First-principles data

According to r2SCAN meta-GGA, V4AuAl3 (Immm) has a volume per atom of 14.5 A^3/atom. According to r2SCAN meta-GGA, orthorhombic YPtSi (Pnma, #62) has a volume per atom of 18.6 A^3/atom. At the r²SCAN+rVV10 level, Tl8PaSe6 (R-3) shows a volume per atom of 31.8 A^3/atom. At the r2SCAN meta-GGA level, hexagonal plutonium(III) oxysulfide (P6_3/mmc, #194) shows a volume per atom of 17.9 A^3/atom. Experimentally, Pu2O2S (P-3m1) has a volume of 18.13 Å³/atom (diffraction). At the r2SCAN meta-GGA level, orthorhombic Ca2RhIrGe2 (Ibam, #72) shows a volume per atom of 20.2 A^3/atom. According to r2SCAN meta-GGA, tetragonal GdCuOTe (P4/nmm, #129) has a volume per atom of 19.0 A^3/atom. At the r2SCAN meta-GGA level, monoclinic AlNb(PO4)2(SO4) (Cc, #9) shows a volume per atom of 13.3 A^3/atom. According to r2SCAN meta-GGA, rhombohedral Sr3Mg2Ag7 (R-3m, #166) has a volume per atom of 23.4 A^3/atom.